Formula, Symmetry, Case, measured, Theory, Remark, Result
In₃Sc₂BN₆, "P3m1, No. 156", -, -, PBEsol, doubtful, average high-frequency dielectric constant 11.52; mean long-wavelength refractive index 3.394
Sn5SiN8, R-3m, -, -, AK13, doubtful, average high-frequency dielectric constant 6.890; mean long-wavelength refractive index 2.625
Cs2ThI6, Fm-3m, -, -, HLE16, -, average high-frequency dielectric constant 2.895; mean long-wavelength refractive index 1.702; Δn (n_e − n_o) 0.000
CuAu-type In₀.₅Ga₀.₅P, -, -, -, PBEsol, doubtful, average high-frequency dielectric constant 11.37; mean long-wavelength refractive index 3.372
LiCa2AgP2, P-6m2, -, -, SOGGA11, doubtful, average high-frequency dielectric constant 10.69; mean long-wavelength refractive index 3.269
tetragonal GeO₂, -, under uniaxial strain of +1% in the [100] direction, "unstrained GeO2 (P42/mnm): electronic permittivity 4.1 (in the basal plane); unstrained GeO2 (tetragonal, rutile, P42/mnm): refractive index 2.05", LDA, -, average high-frequency dielectric constant 4.445; mean long-wavelength refractive index 2.108
CsIBr₂, "P6₃/mmc, No. 194", -, -, PBEsol, -, average high-frequency dielectric constant 2.701; mean long-wavelength refractive index 1.643; Δn (n_e − n_o) 0.503
RbPbBi intermetallic, "P6₃mc, No. 186", -, -, PBEsol, doubtful, average high-frequency dielectric constant 18.48; mean long-wavelength refractive index 4.299
LaCsOTe, "R3m, No. 160", -, -, PBEsol, doubtful, average high-frequency dielectric constant 6.640; mean long-wavelength refractive index 2.577
C₁₂H₁₄N₄O₆Hg, "P-1, No. 2", -, -, r2SCAN, -, average high-frequency dielectric constant 2.889; mean long-wavelength refractive index 1.700
ordered Hg₀.₂₅Zn₀.₇₅Se, "I-42m, No. 121", -, -, PBEsol, doubtful, average high-frequency dielectric constant 9.423; mean long-wavelength refractive index 3.070
GaAl₅As₆ (gallium aluminum arsenide), "Pmm2, No. 25", pressure: 2 GPa, -, PBEsol, doubtful, average high-frequency dielectric constant 9.980; mean long-wavelength refractive index 3.159